First-principles data

Formula & Space group & System & measured & Theory & Remark & Result \\
\hline
α-tellurium(IV) oxide & - & uniaxial strain ∥ [001]: +2% & unstrained TeO2 (alpha-TeO2 (paratellurite), P41212): smallest direct gap = 3.79 eV (powder, diffuse reflectance spectroscopy) & HSE & - & computed smallest direct gap 4.224 eV \\
monoclinic Co$_3$Ni$_8$ & C2/m & - & - & GGA-PBEsol & - & net moment 0.95 μB/atom \\
orthorhombic Tl$_2$FeSe$_2$ & Ibam & - & - & HLE16 & not the ground state & net moment 0.80 μB/atom \\
TaPtGe & Pnma & - & - & optB88-vdW & - & density of states within about 0.4 eV of the Fermi level 0.528 states/eV per atom \\
orthorhombic WCrNi & Imma & +2% (010) biaxial strain, out-of-plane dimension fixed & - & PET-MAD-S 1.6 (machine-learned potential) & - & energy relative to the unstrained cell 16.93 meV/atom; mean in-plane stress, positive in tension 10.59 GPa \\
Ba2AuO2I & R-3m & - & - & MACE-MPA-0 (machine-learned potential) & - & elastic constant C44 9.86 GPa; Poisson's ratio (Hill average) 0.354; longitudinal speed of sound in a polycrystal 3.096 km/s; transverse speed of sound in a polycrystal 1.470 km/s; elastic Debye temperature 158.6 K \\
monoclinic CoFe$_8$Ni$_3$ & P2/m & - & - & HSEsol & - & computed band gap 0.00 eV \\
tetragonal ScIrPdB$_2$ & I$\bar{4}$m2 & cell parameters taken from ScIrCoB$_2$ & - & HSE & - & computed band gap 0.00 eV \\